Ti3ZrSi3Ge [#6], (001)-plane biaxial strain: -2.25% by PBE → density of states within about 0.2 eV of the Fermi level 0.323 states/eV per atom, energy relative to the unstrained cell 13.54 meV/atom, mean in-plane stress, positive in tension -6.018 GPa
FeCo2Ni4Au [Pmm2], +2% biaxial strain in the (100) plane by PBE → density of states within about 0.2 eV of the Fermi level 1.000 states/eV per atom, spin polarisation near the Fermi level -67.29 %, largest spin moment on one atom 2.713 μB
VWO4 [#65], (001) plane strained biaxially by +2%, remaining dimensions unchanged by r²SCAN+rVV10 → density of states within about 0.2 eV of the Fermi level 0.549 states/eV per atom
Ti2AlCuO6 [#123] by LDA (remark: doubtful) → density of states within about 0.2 eV of the Fermi level 0.052 states/eV per atom
Ag3Sn4 [I4/mmm], on the lattice of Ag3In4 by r2SCAN → density of states within about 0.2 eV of the Fermi level 0.439 states/eV per atom
InMnO3 [P63/mmc], on the lattice of InCoO3 by PBEsol → density of states within about 0.2 eV of the Fermi level 0.163 states/eV per atom, spin polarisation near the Fermi level -18.28 %, largest spin moment on one atom 3.316 μB; vs observed: InMnO3 (P63cm): ordered moment 3.25 μB (for Mn, at 1.5 K, by neutron diffraction, on a powder)
Sn2S3Te [P3m1] by PBE+D3(BJ) → density of states within about 0.2 eV of the Fermi level 0.233 states/eV per atom
PbCdAs2 [#115], under an applied pressure of 2 GPa by PBE (remark: doubtful) → density of states within about 0.2 eV of the Fermi level 0.147 states/eV per atom
bcc Fe [#229] by PBE → density of states within about 0.2 eV of the Fermi level 0.956 states/eV per atom, mean Fermi velocity 3.899 10⁵ m/s, spin polarisation near the Fermi level 44.99 %, largest spin moment on one atom 2.278 μB; vs observed: ordered moment 2.2 μB (for Fe, neutron scattering)
RuAlO3 [#221] by r2SCAN (remark: not the ground state; doubtful) → density of states within about 0.2 eV of the Fermi level 0.081 states/eV per atom, largest spin moment on one atom 3.585 μB
B2 PdZr [#221] by r2SCAN → density of states within about 0.2 eV of the Fermi level 1.119 states/eV per atom, mean Fermi velocity 4.964 10⁵ m/s
AlFe2B2 MAB phase, (001)-plane biaxial strain: +1.6% by revPBE → density of states within about 0.2 eV of the Fermi level 0.420 states/eV per atom, spin polarisation near the Fermi level -10.27 %, largest spin moment on one atom 1.297 μB; vs observed: unstrained AlFe2B2 (orthorhombic AlFe2B2 type, Cmmm): ordered moment 1 μB (powder, for Fe, magnetometry)